Computed values

r2SCAN+rVV10 predicts that Pt2InSb (P-6m2) has a ΔE_f of -0.56 eV/atom. r2SCAN+rVV10 gives NbRuS4 (Pc) a V/N of 16.9 Å^3/atom. HSE06 predicts that Sc3BeC2H2F (P63mc) has a computed min. direct gap of 1.70 eV. r2SCAN+U gives ZnFeCrO4 (Imma) a V/N of 10.5 Å^3/atom. r2SCAN+rVV10 predicts that Sn3O5 (Immm) has a ρ_calc of 7.38 g/cm^3, a ΔE vs. competing phases of 257 meV/atom and a cohesive energy (E_coh) of 4.65 eV/atom. r2SCAN predicts that Ni2Pd4Te (I4/mmm) has a V/N of 15.3 Å^3/atom. r2SCAN+U gives Cu4SiO6 (C222) a total magnetic moment per atom of 0.00 Bohr magnetons per atom. r2SCAN gives Cu4MoO5 (P4mm) (NM calculation) a ΔE_f of -1.00 eV/atom. r2SCAN+rVV10 predicts that xenotime YPO4 (I41/amd) has a ρ_calc of 4.29 g/cm^3, a ΔE vs. competing phases of -211 meV/atom and a cohesive energy (E_coh) of 6.57 eV/atom. Experimentally, it has a density of 4.307 g/cm³ (xenotime (zircon type), 299 K, X-ray diffraction). r2SCAN predicts that CrB2 (R-3m) has a shear modulus G of 251.7 GPa and a Young's modulus of 581 GPa. In experiments on CrB2 (P6/mmm), the shear modulus is 175 GPa (single crystal, 300 K, rectangular parallelepiped resonance) and the Young's modulus is 540 GPa. r2SCAN gives Li2BaFeAlAs3 (Pmmn) a total magnetic moment per atom of 0.00 Bohr magnetons per atom. r2SCAN gives Sr2ZnGeS5 (Pca21) a ρ_calc of 3.65 g/cm^3, a ΔE vs. competing phases of 34 meV/atom and a cohesive energy (E_coh) of 4.09 eV/atom. r2SCAN gives the (010) face of Be23Si5N22 (Pmm2) a surface energy per unit area of 1.77 J/m^2. r2SCAN+rVV10 gives rhombohedral Al4C3 (R-3m) a total magnetic moment per atom of 0.00 Bohr magnetons per atom. r2SCAN predicts that Au2Sn3 (P63/mmc) (NM calculation) has a computed VBM–CBM gap of 0.00 eV. r2SCAN gives BaSiF6 (F-43m) a computed VBM–CBM gap of 8.78 eV.